C5H12MnN2O9 (P-1): calculated and measured properties

Volume: calculated: r2SCAN+U+rVV10 9.17 Å³/atom | lab: 9.84 Å³/atom (293 K, diffraction)